Simulation summary

Calculations on Li4OBr2 in I4/mmm (ε_biax = +2% in the (110) plane) with r2SCAN (remark: doubtful) yield an orientationally averaged effective hole mass (harmonic average) of 2.302 m_e.

Calculations on Cr4FeAl2O (chromium iron aluminum oxide) in P-3m1 with PBEsol yield a volume of 11.1 Å³ per atom.

With LC-ωPBE, we obtain for Cd4OS3 in Pmn21 (+3% uniaxial strain parallel to [100]) a calculated lowest direct bandgap of 6.768 eV.

Calculations on Al4In2N3As3 in Cm with optPBE-vdW (remark: doubtful: it includes the strain energy of another functional's geometry) yield a ΔH_f of -0.49 eV/atom.

Calculations on HfV2WO10 (hafnium vanadium tungsten oxide) in P4 (pressurized to 2.5 GPa) with r2SCAN yield a volume of 12.6 Å³ per atom.

Calculations on FrK2NbO4 (francium potassium niobium oxide) in I-42m (shear strain of +1.5% between the [110] and [001] directions) with HSE06 yield a calculated bandgap of 5.07 eV.

With PBEsol, we obtain for zinc-blende WC (remark: doubtful: two programs disagree under PBEsol) an optical reflectivity at a wavelength of 589 nm of 54.97 % and an absorption index k at 589 nm of 3.290.

Calculations on Cs2Te5 (cesium telluride) in C2/m with PBEsol yield a lowest optical phonon frequency at Γ (imaginary shown as negative) of 43.19 cm-1.

With r²SCAN+D3(BJ), we obtain for C18H14N2S4 in P21/c (+1% biaxial strain in the (100) plane) a lattice parameter a of 8.403 Å, a b of 12.94 Å, a unit cell dimension c of 8.008 Å, a ρ of 1.517 g/cm^3, an average nearest-neighbor distance ⟨d_NN⟩ of 1.250 Å and a smallest first-neighbour distance of sulfur of 1.720 Å. Measurements on C18H14N2S4 (P21/c) find a = 8.506, b = 13.054, c = 7.966 Å (295 K, X-ray diffraction, on the paper's own axes).

Calculations on GaAl4N5 in I4/m with r2SCAN yield a volume of 8.5 Å³ per atom.

With PET-OMat-S (machine-learned potential), we obtain for CoNiCu3 intermetallic in Cm an isotropic aggregate V_S of 2.701 km s⁻¹ and a θ_D from the mean sound velocity of 400.2 K.

Calculations on FeCs2BrF6 in I4/mmm (+2.4% uniaxial strain parallel to [110]) with LDA yield a magnetization M of 0.50 Bohr magnetons per atom.